Calculated properties

[MS-PBEl] Zr2Cd3 (P4/nmm), on the lattice of Zr2Au3: calculated VBM–CBM gap = 0.0 eV
[HSE06 hybrid DFT] Ag3SO4F (P-43m), -3% uniaxial strain along [110]: volume per atom = 14 Å³/atom
[HSE06 hybrid DFT] NbSiAs (P4/nmm), -1% biaxial strain in the (110) plane: calculated VBM–CBM gap = 0.0 eV; vs experiment: unstrained NbSiAs (P4/nmm): band gap = 0 eV (a metal, no gap)
[DFT (PBEsol)] CaMgIn4O8 (Pm): mean clamped-ion dielectric constant = 4.248, static refractive index n(0) averaged over directions = 2.061
[rVV10] TaReS3Te (P3m1): calculated VBM–CBM gap = 0.0 eV
[DFT (PBEsol)] Y3Zn2CdIn6 (C2/m): minimum optical phonon frequency ω_min at the Γ point (imaginary modes negative) = 44.23 cm⁻¹
[HSE06 hybrid DFT] Fr2AgScBr2Cl4 (I4/mmm): calculated VBM–CBM gap = 4.4 eV
[DFT (PBEsol)] LaY2NC2 (P-3m1), +2% biaxial strain in the (0001) plane, other dimensions held (remark: without LO-TO splitting): highest phonon wavenumber at q = 0 (without LO–TO splitting) = 438 cm⁻¹
[DFT-LDA] CaGeSeO6 (P312): mean clamped-ion dielectric constant = 3.627, static refractive index n(0) averaged over directions = 1.904, ne − no = -0.180, minimum optical phonon frequency ω_min at the Γ point (imaginary modes negative) = 189.0 cm⁻¹
[DFT (PBEsol)] CaAg3Si (I4mm): volume per atom = 20 Å³/atom
[r2SCAN meta-GGA] Cd2Sn2AsBiSb2 (C2), on the lattice of Zn2Sn2AsBiSb2 (remark: without LO-TO splitting): highest phonon wavenumber at q = 0 (without LO–TO splitting) = 234 cm⁻¹
[r2SCAN meta-GGA] KGaGeSe4 (I-4) (remark: doubtful): electron band mass = 0.41 m_e